Computed values

According to PBE0, MgLi2Cl2Br2 (space group Cmmm, no. 65) has an average volume per atom of 21.5 Å3/atom.

At the PET-OMAD-S (machine-learned potential) level, wurtzite MgTe (space group P6_3mc, no. 186) shows an average volume per atom of 33.3 Å3/atom. In the lab, it shows a volume of 32.42 Å³/atom (diffraction).

At the r2SCAN+rVV10 level, Hf3SSeTe4 (space group P3m1) shows a bulk elastic modulus of 30 GPa.

At the HSE06 hybrid DFT level, tungsten aluminum oxide (WAlO4) (space group Cmmm, no. 65) (+1% biaxial strain in the (001) plane) shows a computed energy band gap of 0.00 eV.

At the DD-r2SCANH level, wurtzite BP (space group P6_3mc, no. 186) (+2.25% biaxial strain in the (11-20) plane) shows a computed direct gap Eg,dir of 3.290 eV. In the lab, BP (F-43m) shows a smallest direct gap of 4.25 eV (film, photo- and electroreflectance).

At the SCAN level, chalcopyrite AlAgSe2 shows a heat of formation of -0.71 eV atom⁻¹.

At the DFT (PBEsol) level, cesium mercury selenide (Cs2HgSe) (space group Fm-3m, no. 225) shows a G_Hill of 8.30 GPa, an isotropic Young's modulus in the Voigt–Reuss–Hill (VRH) scheme of 21.30 GPa, a c11 of 22.12 GPa, a c12 of 13.56 GPa and a c44 of 12.89 GPa.

According to DFT (PBEsol), Ba4As2HBr (space group R-3m, no. 166) (-1.5% biaxial strain in the (0001) plane) (remark: without LO-TO splitting) has a highest optical phonon frequency at Γ of 581 cm^-1.

According to DFT (PBEsol), AgIBr6 (space group Fm-3m, no. 225) has an isotropic Poisson ratio (VRH) of 0.366.

According to optB88-vdW, In3GaAsSb3 (space group Pm) (remark: doubtful: it includes the strain energy of another functional's geometry) has a heat of formation of -0.10 eV atom⁻¹.

At the r2SCAN+rVV10 level, Al4CdSb4S (space group R3m, no. 160) shows an average electron effective mass of 0.17 mₑ.

At the PET-OMat-S (machine-learned potential) level, Mg6CdZn (space group I4/mmm) shows a lowest q = 0 optical phonon frequency ν_opt (minus sign if imaginary) of 67.07 cm^-1.

At the DFT (PBEsol) level, TaNiTi2 (space group P4/mmm) shows a lowest q = 0 optical phonon frequency ν_opt (minus sign if imaginary) of 118.8 cm^-1.

According to PET-OMAD-S (machine-learned potential), intermetallic RbK2Bi (space group Fm-3m, no. 225) has an average volume per atom of 40.0 Å3/atom.

At the PET-OMat-S (machine-learned potential) level, CoPS (space group Pmn2_1, no. 31) (+1% uniaxial strain along [100]) shows a lowest q = 0 optical phonon frequency ν_opt (minus sign if imaginary) of 187.8 cm^-1.

At the N12 level, ZnCs2SiTe4 (space group I-42m, no. 121) shows a computed energy band gap of 1.39 eV.

At the HSE06+D3 level, Li2HfI6 (space group R-3) (remark: without LO-TO splitting) shows a highest optical phonon frequency at Γ of 238 cm^-1.

At the DFT (PBEsol) level, barium calcium palladium oxide (BaCaPd2O6) (space group Amm2, no. 38) shows a lowest q = 0 optical phonon frequency ν_opt (minus sign if imaginary) of 89.07 cm^-1.

At the HSE06+D3(BJ) level, pyrophyllite dehydroxylate (Al2Si4O11) (remark: without LO-TO splitting) shows a highest optical phonon frequency at Γ of 1152 cm^-1.

According to DFT-LDA, PoGa2S4 (space group I4/m) has a heat of formation of -0.61 eV atom⁻¹.

At the r2SCAN meta-GGA level, BaNiCuSi (space group P63mc) shows a near-Fermi-level density of states (DOS, window half-width ≈ 0.2 eV) of 0.502 states/eV per atom.

At the r2SCAN meta-GGA level, wurtzite BeO (+6.75% shear strain between [1-100] and [11-20]) shows a lowest q = 0 optical phonon frequency ν_opt (minus sign if imaginary) of 331.0 cm^-1, an average high-frequency dielectric constant of 2.955 and an orientationally averaged refractive index in the long-wavelength limit of 1.719. Experiment gives unstrained BeO (P63mc) an electronic permittivity of 2.95 (square of refractive index). Experiment gives unstrained BeO (hexagonal, P63mc) a refractive index of 1.719 (293 K).

According to r2SCAN meta-GGA, AlGa2P2Sb (space group I-4m2, no. 119) (at 4.5 GPa) has an average volume per atom of 21.7 Å3/atom.

According to DFT-LDA, GaBiO2S (space group P4mm, no. 99) (remark: doubtful: it includes the strain energy of another functional's geometry) has a heat of formation of -1.51 eV atom⁻¹.

At the PBEsol+SOC level, NdInO (space group P4/nmm) shows a total magnetic moment per atom of 1.08 Bohr magnetons per atom.

At the WC level, intermetallic CaRhZn2 (space group R3m, no. 160) shows an average volume per atom of 19.8 Å3/atom.

At the HSE06+D3(BJ) level, Ta2PdS4Se2 (space group C2/m, no. 12) shows an average volume per atom of 18.9 Å3/atom.

At the AM05+SOC level, lanthanum aluminum silicide (LaAlSi) (space group P-6m2, no. 187) shows a near-Fermi-level density of states (DOS, window half-width ≈ 0.2 eV) of 0.189 states/eV per atom.

According to DFT-LDA, intermetallic MgTiIrRh (space group F-43m, no. 216) has an isotropic Poisson ratio (VRH) of 0.290, a polycrystalline longitudinal sound velocity of 5.665 km/s, a vt (polycrystal) of 3.080 km/s and a Debye temperature from elastic wave velocities of 424.1 K.

According to DD-RSH-CAM, SnBe2GeP4 (space group I-4, no. 82) (-0.5% biaxial strain in the (001) plane) has a computed direct gap Eg,dir of 1.818 eV.

According to HSE06 hybrid DFT, hafnium nickel silicide (HfNi2Si2) (space group I4/mmm, no. 139) (remark: without LO-TO splitting) has a highest optical phonon frequency at Γ of 501 cm^-1.

According to SevenNet-0 (machine-learned potential), Sc2O2Te (space group P-3m1, no. 164) has a G_Hill of 35.11 GPa, an isotropic Young's modulus in the Voigt–Reuss–Hill (VRH) scheme of 92.19 GPa, a c11 of 134.6 GPa, a c12 of 79.06 GPa, a c13 of 51.79 GPa and a c33 of 114.8 GPa.